With GGA-PBE, we obtain for Cd4Hg2SeS5 (P3m1) a mean atomic volume of 27.0 Å^3/atom.
Calculations on monoclinic In₃Ag₂NaS₆ (C2/m) with PET-OMat-S (machine-learned potential) yield a mean atomic volume of 21.0 Å^3/atom.
With GGA-PBE, we obtain for orthorhombic CuCoGe₂ (Pmn2₁) a mean atomic volume of 14.2 Å^3/atom.
With PET-MAD-S 1.6 (machine-learned potential), we obtain for Ru2Al3 (I4/mmm) a mean atomic volume of 13.6 Å^3/atom.
Calculations on trigonal GaAl₂In₃N₆ (P31m) with LDA yield a mean atomic volume of 12.7 Å^3/atom.
Calculations on InAl2GaO6 (R3) with SevenNet-l3i5 (machine-learned potential) yield a mean atomic volume of 10.1 Å^3/atom.
Calculations on BaSrTi2O6 (Fm-3m) with LDA yield a mean atomic volume of 11.9 Å^3/atom.
Calculations on hcp Co with GGA-PBEsol yield a mean atomic volume of 10.4 Å^3/atom. When it is measured, the volume is 11.07 Å³/atom (diffraction).
With PET-OMat-S (machine-learned potential), we obtain for tetragonal Al₂SbAs (P4̄m2) a mean atomic volume of 26.8 Å^3/atom.
Calculations on cerussite (PbCO₃) with PET-MAD-S 1.6 (machine-learned potential) yield a mean atomic volume of 13.6 Å^3/atom. Experimentally, it has a volume of 13.50 Å³/atom (diffraction).
With PET-MAD-S 1.6 (machine-learned potential), we obtain for orthorhombic AlAgKF₅ (Pmmm) a mean atomic volume of 15.0 Å^3/atom.
Calculations on cubic In₄CdZnO₈ (F4̄3m) with MACE-MPA-0+D3(BJ) (machine-learned potential) yield a mean atomic volume of 13.6 Å^3/atom.
With SevenNet-l3i5 (machine-learned potential), we obtain for rhombohedral Co₉MoTa₂ (R3m) a mean atomic volume of 11.9 Å^3/atom.
Calculations on Fe3Co (Cmmm) with EAM (force field) yield a mean atomic volume of 11.5 Å^3/atom.
With GGA-PBE, we obtain for KLiBi2Al2Ta2O12 (I4mm) a mean atomic volume of 12.2 Å^3/atom.
Calculations on Ta2N2SeS (P4mm) with GGA-PBEsol yield a mean atomic volume of 13.1 Å^3/atom.
Calculations on HfSnS3O (Cm) with GGA-PBE yield a mean atomic volume of 21.5 Å^3/atom.
Calculations on orthorhombic Sn₆WMo₂ (C222) with GGA-PBE yield a mean atomic volume of 19.9 Å^3/atom.
Calculations on ZnGeN2 (R3m) with GGA-PBE yield a mean atomic volume of 12.0 Å^3/atom. In the lab, ZnGeN2 (Pna21) shows a volume of 11.40 Å³/atom (diffraction).
With PET-MAD-S 1.6 (machine-learned potential), we obtain for monoclinic PbSrTl₂I₆ (C2/m) a mean atomic volume of 43.0 Å^3/atom.
Calculations on orthorhombic WTa₂ (Fmmm) with EAM (force field) yield a mean atomic volume of 17.2 Å^3/atom.
Calculations on tetragonal MoWGeSi₃ (P4mm) with GGA-PBE yield a mean atomic volume of 14.1 Å^3/atom.
With GGA-PBE, we obtain for orthorhombic SnZn₂GeO₆ (Ima2) a mean atomic volume of 15.9 Å^3/atom.
With GGA-PBE, we obtain for TiW2 (Fmmm) a mean atomic volume of 16.1 Å^3/atom.
Calculations on cubic Ga₄Sb₃P (P4̄3m) with MACE-MPA-0 (machine-learned potential) yield a mean atomic volume of 27.3 Å^3/atom.
Calculations on α-Fe with GGA-PBEsol yield a mean atomic volume of 10.9 Å^3/atom. Experimentally, Fe (Im-3m) has a volume of 11.73 Å³/atom (diffraction).
With GGA-PBE, we obtain for tetragonal Hf₂CN (P4/mmm) a mean atomic volume of 12.1 Å^3/atom.
Calculations on cubic Bi₃Sr (Pm3̄m) with GGA-PBEsol yield a mean atomic volume of 31.0 Å^3/atom.
With GGA-PBE, we obtain for rhombohedral ZnCdO₂ (R3m) a mean atomic volume of 14.4 Å^3/atom.
With revPBE+D3(BJ), we obtain for In2CTe (Cm) a mean atomic volume of 24.5 Å^3/atom.
With MACE-MPA-0 (machine-learned potential), we obtain for monoclinic Sc₂GaInO₆ (Cm) a mean atomic volume of 12.5 Å^3/atom.
With SevenNet-l3i5+D3(BJ) (machine-learned potential), we obtain for tetragonal LaSiGeTaO₈ (I4̄m2) a mean atomic volume of 12.3 Å^3/atom.